With PET-MAD-S 1.6+D3(BJ) (machine-learned potential), we obtain for the neutral point defect Sb$_\text{Se}$ (next to 3 Sb) in BiSbSe$_3$ in R3m ((0001) biaxial strain ε = -0.5%, 35-atom cell, relative to the pure elements) a defect formation enthalpy ΔH$_f$ of 0.8 eV.
Calculations on the point defect As$_\text{Ge}$ in GeCSi$_6$ in R3 (on 1 of 4 sublattice sites) with GFN1-xTB (tight binding) yield a near-Fermi-level density of states (DOS, window half-width ≈ 0.4 eV) of 0.301 states/eV per atom.
Calculations on CoAgAl4 in R-3m with SevenNet-l3i5 (machine-learned potential) (remark: without LO-TO splitting) yield a top zone-centre optical mode of 397 cm-1.
Calculations on a (010)-oriented LaAsTe surface in Pnma (8.3 Å thin film) with DFT-r2SCAN yield an ionization energy of 4.3 eV.
With PBEsol+D3(BJ), we obtain for the point defect Si$_\text{Sb}$ in K$_3$SbSe$_4$ in R3c (on 1 of 4 sublattice sites) a net magnetic moment of the simulation cell (spin only) of 1 μB and a largest single-site spin moment (m$_{max}$) of 0.333 μB.
With HSE06@PBE, we obtain for a free-standing 2D crystal of monoclinic In4TeSeS2 in Cm (2 layers) a calculated E$_g$^dir of 1.755 eV.
Calculations on a free-standing 2D crystal of Si$_2$GeP$_3$ with DFT-PBE yield an E$_f$ of -0.1 eV atom⁻¹.
With DFT-PBEsol, we obtain for a (0001)-oriented Sn$_3$Pt$_2$ surface in P6$_3$/mmc (6.5 Å thin film) (remark: doubtful) a near-Fermi-level density of states (DOS, window half-width ≈ 0.2 eV) of 0.446 states/eV per atom.
Calculations on tetragonal BeCdSn2P4 (beryllium cadmium tin phosphide) in No. 82 with RPBE yield a volume of 24 Å³ per atom.
With rev-vdW-DF2, we obtain for In substituting for Cd in chalcopyrite CdGeP2 in I-42d (25% In) a calculated maximum gap around the Fermi energy of 0.399 eV and a calculated energy gap between occupied and unoccupied states of 0.000 eV. In experiments on undoped CdGeP2 (chalcopyrite, I-42d), the band gap is 1.72 eV.
Calculations on the neutral point defect H$_\text{i}$ in rock salt LiCl in Fm$\bar{3}$m (32-atom supercell) with HSE06@PBE (remark: doubtful) yield a calculated maximum gap around the Fermi energy of 3.087 eV. In experiments on undoped LiCl (rock-salt, Fm-3m), the band gap is 9.5 eV (approximate).
Calculations on the (110) surface of GdScSi2 in Amm2 (8.4 Å film) with DFT-r2SCAN (remark: doubtful: it includes the strain energy of another functional's geometry) yield a specific surface energy of 1.2 J/m^2.
Calculations on Zn$_3$Mg$_5$Cd$_2$Te$_{10}$ in Pm with GLLB-SC yield a hole effective mass (harmonic mean over directions) of 0.404 m0.
With revPBE, we obtain for the (001) surface of Cd2P3I in C2/c (14.7 Å film) (remark: doubtful: it includes the strain energy of another functional's geometry) a specific surface energy of 0.6 J/m^2.
With DFT-PBE, we obtain for Ti3Hf2C2N3 in I4/mmm a near-Fermi-level density of states (DOS, window half-width ≈ 0.4 eV) of 0.354 states/eV per atom.
Calculations on Ga in Cmce with PET-OMat-S (machine-learned potential) yield a volume of 20 Å³ per atom. Experimentally, it has a volume of 19.47 Å³/atom (diffraction).
With optB88-vdW, we obtain for Al$_3$In$_5$AsPSb$_6$ in Pm (remark: doubtful: it includes the strain energy of another functional's geometry) an energy relative to the composition-weighted average of In$_5$Al$_3$As$_2$Sb$_6$ and In$_5$Al$_3$P$_2$Sb$_6$ in their Pm forms of 1.249 meV per atom.
With PBE0, we obtain for ReLi$_4$NaO$_6$ in C2 a calculated band gap E$_g$ of 4.2 eV.
Calculations on the (11-20) surface of In3PAs2 in P3m1 (6.4 Å film) with DFT-PBE yield an ionization energy of 4.9 eV.
With DFT-PBE, we obtain for a (001)-oriented TiN surface (14.9 Å thin film) a specific surface energy of 1.3 J/m^2.
Calculations on Sn3GeO8 in Cmmm with DFT-PBE yield a calculated maximum gap around the Fermi energy of 0.583 eV and a calculated energy gap between occupied and unoccupied states of 0.583 eV.
With DFT-PBE, we obtain for YLaO$_3$ in P3m1 (remark: doubtful: it includes the strain energy of another functional's geometry) an E$_f$ of -3.4 eV atom⁻¹.
With rev-vdW-DF2, we obtain for the neutral point defect V$_\text{S}$ (site 1 of 4) in SnGe$_3$S$_4$ in Pm (32-site supercell, all Δμ = 0 relative to the elemental phases) a defect formation enthalpy ΔH$_f$ of 2.1 eV.
Calculations on CuLaOS in Cmme (at a (110) biaxial strain of +0.5%) with DFT-PBE yield a calculated maximum gap around the Fermi energy of 1.692 eV and a calculated energy gap between occupied and unoccupied states of 1.692 eV. Experiment gives CuLaOS (1111) a band gap of 3.1 eV (p-type).